Computed values

Compound, Symmetry, Case, experiment, Theory, Remark, Result
BaSBr, "Immm, no. 71", -, -, HSE06, -, computed Eg (direct) 3.451 eV
BaLa2Zn2, "Cmmm, no. 65", -, -, HSE06, without LO-TO splitting, highest phonon wavenumber at q = 0 (without LO–TO splitting) 166 cm^-1
Ba2BeN2, "I4/mmm, no. 139", +1.5% [100] uniaxial strain, -, GW (G0W0@PBE), -, computed band-gap energy 1.57 eV
InGa2AlSb4, "I-4, no. 82", -, -, HSE06, -, atomic volume 30.5 A^3/atom
ZrMoP, "P-62m, no. 189", -, -, MACE-MPA-0 (machine-learned potential), -, ΔEf -1.00 eV per atom
MnCdCl2, "C2/m, no. 12", -, -, HISS, -, magnetization M 0.00 μB/atom
B5N4Sb, I-4, -, -, PET-MAD-S 1.6+D3(BJ) (machine-learned potential), -, lowest zone-center optical phonon frequency (negative if imaginary) 292.8 cm^-1
Sn3Ge2SiN8, "R3m, no. 160", -, -, optPBE-vdW, -, harmonic mean of the directional hole effective masses 0.689 m_e
In2GaAsBi2, Cm, on the lattice of In2GaAsSb2, -, r2SCAN, -, mean nearest-neighbour distance 2.793 Å; average of the 6 shortest interatomic distances from the Bi site 3.035 Å
Os2Se5, "C2/m, no. 12", -, -, rSCAN, doubtful: it includes the strain energy of another functional's geometry, ΔEf 0.13 eV per atom
HfRh6Ga, "P4/mmm, no. 123", -, -, PBEsol, -, computed band-gap energy 0.00 eV
GaAlSb2, "R3m, no. 160", -, -, r²SCAN+rVV10+SOC, -, computed Eg (direct) 0.676 eV
NaInTiF6, "P312, no. 149", -, -, HSE06, -, elastic modulus C13 13.55 GPa; elastic modulus C33 23.38 GPa; elastic modulus C44 6.56 GPa; polycrystalline Poisson's ratio ν (Hill average) 0.348; polycrystalline longitudinal elastic wave velocity vl 3.189 km/s; polycrystalline shear wave velocity 1.539 km/s
Ta5Ru, "Cmmm, no. 65", +4.5% [100] uniaxial strain, -, PET-OMat-S (machine-learned potential), -, E(ε) − E(0) 16.34 meV per atom; uniaxial tensile stress (negative in compression) 7.107 GPa
TaSn3S5Se3, Pm, -, -, r²SCAN+rVV10, -, lowest zone-center optical phonon frequency (negative if imaginary) 37.73 cm^-1
GeSi7C2, R3m, at 4 GPa, -, HSE12s, -, DOS within ~0.2 eV of EF 0.057 states/eV per atom
MgGeO3, "C2/m, no. 12", -, "MgGeO3 (R-3): highest zone-centre phonon = 719 cm⁻¹ (powder, 293 K, Raman spectroscopy)", r2SCAN, without LO-TO splitting, highest phonon wavenumber at q = 0 (without LO–TO splitting) 854 cm^-1
La4IrIn3, "Pmm2, no. 25", -, -, r²SCAN+rVV10, -, ΔEf -0.61 eV per atom
InAlP2, P3m1, at 2 GPa, -, GFN1-xTB (tight binding), -, lowest zone-center optical phonon frequency (negative if imaginary) 48.12 cm^-1
Ba2ZrNbO6, "Fm-3m, no. 225", at 2 gigapascals, -, HSEsol, -, computed band-gap energy 0.00 eV
Ni4CuAgAl2, "Cmmm, no. 65", -, -, r2SCAN, -, ΔEf -0.26 eV per atom
Pb3Ge5, "Amm2, no. 38", "(010) biaxial strain, ε = +2.25%", -, SCAN, -, DOS within ~0.2 eV of EF 0.230 states/eV per atom
Li3BrICl, "Cc, no. 9", -, -, PBEsol, -, lowest zone-center optical phonon frequency (negative if imaginary) 34.11 cm^-1; average ε∞ 2.969; n∞ (orientational average) 1.723
Hf2Ga, I4/mmm, -, "Hf2Ga (C16 (Al2Cu type), I4/mcm): band gap = 0 eV (a metal, no gap)", PBEsol, -, computed band-gap energy 0.00 eV